{"compound": "Ag2O2Pd", "space_group": "Immm", "system": "at the r2SCAN geometry", "method": "mTASK", "theoretical E_gap [eV]": 0.6}
{"compound": "CsCl-type FeTi", "method": "AM05", "isotropic shear modulus [GPa]": 104, "polycrystalline Young's modulus E [GPa]": 267, "Poisson coefficient ν in the isotropic approximation": 0.288, "elastic stiffness constant C11 [GPa]": 419, "elastic stiffness constant C12 [GPa]": 106, "elastic stiffness constant C13 [GPa]": 106, "measured": "C11 = 310 GPa (B2 (CsCl type), ultrasonic resonance and velocity), C12 = 86 GPa (B2 (CsCl type), ultrasonic resonance and velocity)"}
{"compound": "NbBr5", "space_group": "P-1", "method": "DFT (PBEsol)", "V/N [Å^3/atom]": 32, "measured": "volume = 30.28 Å³/atom (215 K, diffraction)"}
{"compound": "skutterudite As3Rh", "method": "HSE06+D3", "elastic stiffness constant C33 [GPa]": 284, "elastic stiffness constant C44 [GPa]": 87.9, "elastic stiffness constant C66 [GPa]": 87.9}
{"compound": "KO10V4", "space_group": "Cmcm", "method": "PBE0", "remark": "in its own antiferromagnetic order", "magnetization M [μ_B/atom]": 0.0}
{"compound": "Pt3Tm", "space_group": "Pm-3m", "method": "optB88-vdW", "ΔH_f [eV atom⁻¹]": -1.1, "measured": "formation enthalpy = -364 kJ/mol (give or take 0.022, by direct synthesis calorimetry)"}
{"compound": "skutterudite RhSb3", "method": "DFT (PBE)", "isotropic shear modulus [GPa]": 51.9, "polycrystalline Young's modulus E [GPa]": 130, "Poisson coefficient ν in the isotropic approximation": 0.254, "elastic stiffness constant C11 [GPa]": 172, "elastic stiffness constant C12 [GPa]": 46.3, "elastic stiffness constant C13 [GPa]": 46.3}
{"compound": "O7Sn2Ta2", "space_group": "Fd-3m", "method": "HSEsol", "ΔH_f [eV atom⁻¹]": -2.3}
{"compound": "fluorite-type AuIn2", "method": "r2SCANh", "a-axis lattice constant [Å]": 6.545, "measured": "a = 6.502 Å (fluorite)"}
{"compound": "hcp Dy", "space_group": "P63/mmc", "method": "BEEF-vdW", "isotropic shear modulus [GPa]": 25.6, "polycrystalline Young's modulus E [GPa]": 63.9, "Poisson coefficient ν in the isotropic approximation": 0.249, "elastic stiffness constant C11 [GPa]": 72.8, "elastic stiffness constant C12 [GPa]": 22.4, "elastic stiffness constant C13 [GPa]": 26.6, "measured": "shear modulus = 25.4 GPa (low reliability), Young's modulus = 61.4 GPa (α, hexagonal), Poisson's ratio = 0.237 (α, hcp), C11 = 74.66 GPa (hexagonal, single crystal, 298 K), C12 = 26.16 GPa (α, hcp, single crystal, 298 K, adiabatic), C13 = 21.8 GPa (single crystal)"}
{"compound": "α-Bi2O5Se", "space_group": "Aem2", "method": "r2SCAN+D3", "V/N [Å^3/atom]": 16, "measured": "volume = 15.91 Å³/atom (293 K, diffraction)"}
{"compound": "CsNO3", "space_group": "P31", "method": "r2SCAN+rVV10", "a-axis lattice constant [Å]": 10.722, "length of lattice vector c [Å]": 7.597, "measured": "a = 10.95, c = 7.8 Å (diffraction)"}
{"compound": "C15 HfV2", "space_group": "Fd-3m", "method": "PBE+D3", "B_0 [GPa]": 155, "measured": "bulk modulus = 117 GPa (sound velocity)"}
{"compound": "BiS2Tl", "space_group": "R-3m", "method": "PBE0", "a-axis lattice constant [Å]": 4.117, "length of lattice vector c [Å]": 22.341, "measured": "a = 4.15 Å (rhombohedral)"}
{"compound": "C15 LaPt2", "space_group": "Fd-3m", "method": "DFT (PBE)", "ΔH_f [eV atom⁻¹]": -1.1}
{"compound": "Cd2O4Si", "space_group": "Fddd", "method": "SCAN", "B_0 [GPa]": 130, "measured": "bulk modulus = 119.5 GPa (thenardite structure, high-pressure structure refinement)"}
{"compound": "jacobsite (Fe2MnO4)", "system": "geometry optimized at the r²SCAN+U level", "method": "r2SCAN with its own U and V", "m_spin(Fe) [Bohr magnetons]": 4.06, "measured": "ordered moment = 4.6 μB (spinel, for Fe, 4.2 K, octahedral B site, neutron diffraction)"}
{"compound": "alpha-KNO3", "method": "r2SCAN0", "static k value": 4, "measured": "static permittivity = 5 (293 K)"}
{"compound": "cristobalite-type BO4P", "space_group": "I-4", "method": "PBE0", "remark": "of the electrons alone, at long wavelengths", "real part of the refractive index": 1.57, "optical anisotropy Δn": 0.00442, "measured": "refractive index = 1.597 (high-cristobalite type, at 589 nm, mean index), size of the birefringence = 0.0056 (at 589 nm)"}
{"compound": "rock-salt GeTe", "method": "B3LYP", "ΔH_f [eV atom⁻¹]": 0.0, "measured": "GeTe (R3m): formation enthalpy = -49.6 kJ/mol (at 298 K)"}
{"compound": "YAG (Y3Al5O12)", "space_group": "Ia-3d", "method": "DFT (LDA)", "ΔH_f [eV atom⁻¹]": -3.7, "measured": "formation enthalpy = -7177 kJ/mol (298 K, calorimetry)"}
{"compound": "BiMg2O6V", "space_group": "Pnma", "method": "revPBE", "static k value": 13}
{"compound": "NaCl-type STh", "method": "DFT (r2SCAN)", "ΔH_f [eV atom⁻¹]": -2.0, "measured": "formation enthalpy = -418.7 kJ/mol (face-centred cubic)"}
{"compound": "B1 AgBr", "method": "B3LYP", "a-axis lattice constant [Å]": 5.966, "measured": "a = 5.767 Å (rock salt)"}
{"compound": "cubic HgTe", "space_group": "F-43m", "method": "r2SCAN-L", "ΔH_f [eV atom⁻¹]": -0.1, "measured": "formation enthalpy = -33.89 kJ/mol"}
{"compound": "L21 AlCu2Mn", "method": "vdW-DF-cx", "ΔH_f [eV atom⁻¹]": -0.1}
{"compound": "1:2 ordered perovskite Ba3MgO9Ta2", "method": "r2SCAN, corrected for spin-orbit coupling", "ΔH_f [eV atom⁻¹]": -3.3}
{"compound": "B1 ClNa", "method": "revPBE+D3", "elastic stiffness constant C33 [GPa]": 62.4, "elastic stiffness constant C44 [GPa]": 11.8, "elastic stiffness constant C66 [GPa]": 11.8, "measured": "C44 = 12.6 GPa (rock-salt, single crystal, 293 K), C66 = 12.8 GPa (single crystal)"}
{"compound": "half-Heusler TiCoSb", "space_group": "F-43m", "method": "PBE+U", "longitudinal velocity of sound [km/s]": 5.74, "transverse sound velocity v_t [km/s]": 3.21, "T_Debye [K]": 413, "measured": "longitudinal speed of sound = 5.691 km/s (half-Heusler, ceramic), transverse speed of sound = 3.23 km/s (half-Heusler, ceramic), Debye temperature = 417 K (half-Heusler, from elastic constants, sound velocity measurement)"}
{"compound": "Ba5(BO3)3F", "space_group": "Pnma", "system": "on the r2SCAN structure", "method": "mBJ", "theoretical smallest direct gap [eV]": 6.23, "measured": "optical gap = 5.3 eV (orthorhombic, Sr5(BO3)3F type, single crystal, 300 K, optical absorption)"}
{"compound": "LiBa4Ga5Se12", "space_group": "P-421c", "method": "HSE06+D3", "V/N [Å^3/atom]": 26, "measured": "volume = 27.35 Å³/atom (93 K, diffraction)"}
{"compound": "orthorhombic alpha-CCuNS", "method": "hybrid DFT (HSE06)", "theoretical smallest direct gap [eV]": 3.69, "measured": "CCuNS (rhombohedral beta-CCuNS, R3m): smallest direct gap = 3.84 eV (film, UV-vis absorption)"}